Calculated properties

crystal & space group & system & functional & remark & result & measured \\
\hline
Pt4NbW3 & I4/mmm & - & HSE & without LO-TO splitting & ω_max(Γ) 212 cm-1 & - \\
HfSiC2 & Cm, no. 8 & - & PET-OMAD-S (machine-learned potential) & - & G_VRH 48.64 GPa; isotropic Young's modulus in the Voigt–Reuss–Hill (VRH) scheme 130.7 GPa; ν_VRH 0.344; longitudinal sound velocity v_l (polycrystalline) 5.207 km/s; isotropic aggregate V_S 2.542 km/s; elastic Debye temperature θ_D 364.2 K & - \\
Mg2CdZnS4 & Amm2, no. 38 & - & r2SCANh+SOC & - & calculated direct band gap 3.383 eV & - \\
Sc2N & R-3m & - & HSEsol & - & bulk elastic modulus 114 GPa & - \\
NbRh2Zn & Fmmm & - & MS1 & - & DOS near E_F (about ±0.4 eV) 0.350 states/eV per atom & - \\
Zr2CN & Pnnm, no. 58 & - & HSE & - & DOS near E_F (about ±0.2 eV) 0.218 states/eV per atom & - \\
HfTiAl2 & P4/mmm & +4.5% shear strain between [001] and [110] & r²SCAN & - & mean nearest-neighbour distance 2.865 Å; shortest Ti–X distance (X in the first shell) 2.865 Å; maximum distance from Ti to its first-shell neighbors 2.958 Å & - \\
In2Al2P3Bi & Amm2, no. 38 & - & GGA-PBEsol & - & ΔH_f -0.2 eV/atom & - \\
SrMgBeN2 & I4mm, no. 107 & - & SCAN+rVV10 & - & average volume per atom 14 Å³ per atom & - \\
Ba3Y & P-6m2, no. 187 & - & vdW-DF3-opt1 & - & DOS near E_F (about ±0.2 eV) 1.580 states/eV per atom & - \\
AgZr & P-3m1, no. 164 & - & r²SCAN & - & average volume per atom 20 Å³ per atom & AgZr (P4/nmm): volume = 19.85 Å³/atom (diffraction) \\
TaNbN2 & Fmmm, no. 69 & - & MS0 & - & average volume per atom 13 Å³ per atom & - \\
Hg2Zn2Se3Te & Cm, no. 8 & same cell size and shape as Cd2Zn2Se3Te & r²SCAN & without LO-TO splitting & ω_max(Γ) 213 cm-1 & - \\
KO (potassium peroxide) & P-62m, no. 189 & - & HSE & - & calculated energy gap 4.1 eV & - \\
cubic SrTiO3 & Pm-3m & - & r2SCAN+D3(BJ)-ATM & - & wavenumber of the lowest-lying optical phonon at the Brillouin zone centre (negative if imaginary) -62.90 cm-1; direction-averaged optical dielectric constant 5.630; mean long-wavelength refractive index 2.373; Δn (n_e − n_o) 0.000 & electronic permittivity = 6.1 (refractive index squared), refractive index = 2.38 (cubic perovskite, single crystal, n0); SrTiO3 (phase not stated): size of the birefringence = 0.001 (single crystal, 99% 18O-substituted, ferroelectric, approximate low-temperature maximum, zero field, rotating analyzer) \\
PtNiSi & P3m1, no. 156 & uniaxial strain ε = +1.2% along [1-100] & N12 & - & DOS near E_F (about ±0.2 eV) 0.433 states/eV per atom; strain energy per atom 0.534 meV atom⁻¹; uniaxial stress (+ tensile, − compressive) 1.250 GPa & - \\